Computed values

HSEsol predicts that Ba2HgFeS4 (space group P4/mmm) (+0.5% biaxial strain in the (110) plane) has a computed electronic band gap of 0.00 eV. PBE+D3(BJ) predicts that GaAlO3 (space group R3c) (-3% biaxial strain in the (0001) plane) has a directionally averaged hole effective mass (harmonic mean) of 1.391 m_e, a strain-induced change in total energy of 29.10 meV/atom and an average of the two in-plane principal stresses (tension taken as positive) of -16.81 GPa. AM05 predicts that cubic bismuth scandate (space group Pm3̄m, cubic) has a computed electronic band gap of 0.73 eV. hybrid DFT (HSE06) gives trigonal NaLi₂H₃ (space group P3̄m1, trigonal) (+1% uniaxial strain along [11-20]) a computed direct gap E_g,dir of 4.858 eV. DFT (r2SCAN) predicts that a 2D slab of tantalum disulfide has a work function φ of 6.07 eV. RPBE+D3 predicts that monoclinic CdNTe₃ (space group C2/m, monoclinic) has a density of electronic states g(E) within roughly 0.2 eV on either side of the Fermi level of 0.489 states/eV per atom. SevenNet-l3i5 (machine-learned potential) gives monoclinic LuAlSi₂O₇ (space group C2/c, monoclinic) (remark: without LO-TO splitting) a maximum zone-center phonon frequency (no LO-TO splitting) of 1128 cm⁻¹. PET-OMat-S (machine-learned potential) gives WO3 (space group Pbca) (-1% uniaxial strain along [001]) (remark: doubtful) a volume per atom of 14.2 A^3/atom. Experimentally, unstrained WO3 (P21/c) has a volume of 13.22 Å³/atom (diffraction). DFT (r2SCAN) predicts that orthorhombic Ni₂CuSn (space group Amm2, orthorhombic) (at 3 GPa) has a volume per atom of 12.7 A^3/atom. As measured, Ni2CuSn (Fm-3m) at ambient pressure has a volume of 13.05 Å³/atom (diffraction). DFT-PBE gives orthorhombic Tb₃Fe₄Si₄ (space group Immm, orthorhombic) a volume per atom of 16.5 A^3/atom. DFT-PBEsol gives orthorhombic NbTi₃Si₈ (space group Pmm2, orthorhombic) a density of electronic states g(E) within roughly 0.4 eV on either side of the Fermi level of 0.331 states/eV per atom. LAK predicts that hcp silver has a density of electronic states g(E) within roughly 0.2 eV on either side of the Fermi level of 0.269 states/eV per atom and a mean Fermi speed of 13.47 10⁵ m/s.